First-principles data

r2SCAN, for the best-conducting or the mean polarisation run on Ni4Zn3Ge in Im-3m (remark: above a zero of ε1 at 2.83 eV that is too damped to count) finished: lowest plasmon resonance energy (max-conductivity or avg. polarization) = 16.21 eV
a calculation of effective masses (r2SCAN on HSE06's structure, without spin-orbit coupling) run on chalcopyrite MgSiAs2 in I-42d finished: ⟨m_h*⟩ = 0.42 m0, electron DOS mass = 0.35 m0, effective electron mass m_n* in the direction of lowest mass = 0.34 m0, maximum directional electron effective mass = 0.41 m0, energy of the next band above the CBM at the same k-point, relative to the CBM = 0.65 eV, hole density-of-states effective mass = 0.41 m0
HSE06+D3 run on SnNaP in R3m finished: calculated band gap E_g = 1.0 eV; vs experimental value: SnNaP (P63mc): optical gap = 0.95 eV (from a Tauc plot for an indirect gap, at an unstated temperature, by diffuse reflectance)
hybrid DFT (HSE06) run on CsRb3NaH5 in R3m finished: calculated band gap E_g = 3.5 eV
r2SCAN+rVV10 run on BiTaO4 in C2/c finished: mass density = 9.17 g/cm^3, crystal binding energy relative to isolated atoms = 6.18 eV/atom; vs experimental value: BiTaO4 (phase not stated): density = 9.149 g/cm³ (from XRD lattice parameters)
G0W0 with spin-orbit coupling run on Na2Ba2OTe2 in I4/mmm finished: calculated band gap E_g = 3.0 eV
r2SCAN+rVV10 run on Sr2ZnO2Cl2 in I4/mmm (remark: or more) finished: maximum eigenvalue of the hole effective-mass tensor = 50 m0
DFT (PBEsol) run on B2 AlSc in Pm-3m finished: thermal pressure coefficient at 300 K (PBEsol) = 3.14 MPa/K, absolute value of the thermal pressure coefficient at 300 K (PBEsol) = 3.14 MPa/K
DFT (r2SCAN) run on Sc11La13O36 in P-1 finished: total magnetic moment per atom = 0.0 Bohr magnetons per atom
r2SCAN+rVV10 run on Sr2FeH6 in Fm-3m finished: volume = 11 Å^3/atom
DFT (r2SCAN) run on Na2TeO4 in P2/c finished: static dielectric constant ε_0 = 7
PET-MAD, harmonic (on a structure that the potential relaxed and DFT didn't) run on AuSrGe in P-6m2 finished: frequency of the softest zone-centre optic mode with a machine-learning interatomic potential (negative when imaginary) = 93 1/cm, highest Γ-point phonon frequency without LO-TO splitting (machine-learning potential) = 175 1/cm, MLIP-predicted frequency of the softest cell-doubling mode (negative for an unstable mode) = 54 1/cm, wavenumber of the largest imaginary mode from a machine-learned force field (written as negative, 0 if absent) = 0 1/cm, highest phonon wavenumber calculated with a machine-learning force field = 195 1/cm, mean phonon frequency ⟨ω⟩ (MLIP) = 107 1/cm
DFT (r2SCAN) run on ZnLiI7 in P1 finished: mass density = 4.26 g/cm^3, crystal binding energy relative to isolated atoms = 1.83 eV/atom
r2SCAN+rVV10 run on Cr2GaKO8 in C2/m finished: mass density = 3.31 g/cm^3, energy relative to the most stable decomposition products = -27 meV atom⁻¹, crystal binding energy relative to isolated atoms = 4.84 eV/atom
hybrid DFT (HSE06) run on KPd2Se3 in R-3m finished: calculated min. direct gap = 1.20 eV
DFT (r2SCAN) run on ZnZr6N in R-3 finished: formation energy = -0.5 eV/atom
DFT (r2SCAN) run on AgNO3·H2O in C2 finished: formation energy = -0.6 eV/atom
an optimally tuned hybrid (PBE-based, with a spin-orbit correction) run on gamma-InSe in R3m finished: calculated optimally tuned hybrid-functional separation between the lowest direct gap and the fundamental gap = 0.00 eV
r2SCAN, of the electrons alone run on CsLiCdS2 in P3m1 finished: RI = 2.067, birefringence δ = 0.007
DFT (r2SCAN) run on AlMoLiSi in I-4m2 finished: mass density = 4.88 g/cm^3, crystal binding energy relative to isolated atoms = 4.12 eV/atom, DOS at the Fermi level = 0.113 per eV per atom
r2SCAN+rVV10 run on Cs2GeCl4 in Pnma finished: volume = 33 Å^3/atom
r2SCAN+rVV10 run on SbTeI in Pnma finished: volume = 36 Å^3/atom; vs experimental value: SbTeI (C2/m): volume = 34.63 Å³/atom (diffraction)
r2SCAN, of the electrons alone, at long wavelengths run on B3As2PO12 in C2 finished: RI = 1.714, birefringence δ = 0.030
DFT (PBEsol) run on Sn2Ag2K in I4/mmm finished: total magnetic moment per atom = 0.0 Bohr magnetons per atom
Boltzmann equation in r2SCAN+rVV10 run on ZrBrCl in P-6m2, temperature: 300 finished: average lattice thermal conductivity at 300 K from the Boltzmann transport equation with r2SCAN = 18.00 W/mK
DFT (r2SCAN) run on BeB2S4 in Pna21 finished: volume = 14 Å^3/atom
DFT (PBEsol) run on AlTlK2Te4 in I-42m (remark: without LO-TO splitting) finished: highest optical phonon frequency at Γ = 286 1/cm
DFT (r2SCAN) run on GaLaBaO4 in I4mm finished: total magnetic moment per atom = 0.0 Bohr magnetons per atom
a calculation of effective masses (r2SCAN on HSE06's structure, without spin-orbit coupling) run on SnLaKSe3 in Pnma finished: larger of the average electron and hole effective masses in r2SCAN = 0.46 m0
DFT (PBE) run on Pd2Ag5Cd in I4/mmm finished: total magnetic moment per atom = 0.0 Bohr magnetons per atom
DFT (PBEsol) run on LuAuGe in P63mc finished: formation energy = -0.8 eV/atom
r2SCAN+rVV10 run on Cd2SrAs2 in P-3m1 finished: mass density = 6.03 g/cm^3, energy relative to the most stable decomposition products = -93 meV atom⁻¹, crystal binding energy relative to isolated atoms = 2.93 eV/atom